cubic perovskite SrSiO₃, at 10 gigapascals by WC → theoretical band gap E_g 3.51 eV
Tl₆WO₁₂ (thallium tungsten oxide) in R3̄, no. 148 by revPBE0 → theoretical band gap E_g 2.10 eV
KNaZr2O6 in Cm by DD-r2SCANH → theoretical band gap E_g 6.50 eV
Ca4N2ClI in R-3m, +1.2% biaxial strain in the (11-20) plane by DD-RSH-CAM+SOC → theoretical band gap E_g 3.64 eV
CdHfO3 in R3c by PBEsol → theoretical band gap E_g 2.46 eV
CaPdAlSi₂ (calcium palladium aluminum silicide) in I4̄m2, no. 119, biaxially strained by +2.4% in the (100) plane by r2SCAN → theoretical band gap E_g 0.00 eV
RbAg₂Cl₃ (rubidium silver chloride) in Immm, no. 71 by LDA → theoretical band gap E_g 1.12 eV
AlGa₃P₂Sb₂ in C2, no. 5, biaxially strained by -3% in the (100) plane by CAM-B3LYP → theoretical band gap E_g 4.04 eV
intermetallic Nb₃VNi₄ in I4mm, no. 107 by HSE06 → theoretical band gap E_g 0.00 eV
Pt7Ni2 in P-31m, at 2.5 GPa by BEEF-vdW → theoretical band gap E_g 0.00 eV
Ag2GaBTe3Se in P1 by PBEsol+D3 → theoretical band gap E_g 1.01 eV
H₂InI₂Br₃ in P1, no. 1 by r2SCAN+D3(BJ) → theoretical band gap E_g 2.86 eV
MgAl₂Se₄ (magnesium aluminum selenide) in P4̄2m, no. 111 by LDA → theoretical band gap E_g 2.06 eV
CaGa₂O₄ (calcium gallium oxide) in P2₁/m, no. 11 by PBEsol → theoretical band gap E_g 3.41 eV
BeTe (beryllium telluride) in R3̄m, no. 166 by HSE06+D3(BJ) → theoretical band gap E_g 2.54 eV; vs experiment: BeTe (zincblende, F-43m): band gap = 2.7 eV
HfVB₂ (hafnium vanadium boride) in Amm2, no. 38 by r2SCAN → theoretical band gap E_g 0.00 eV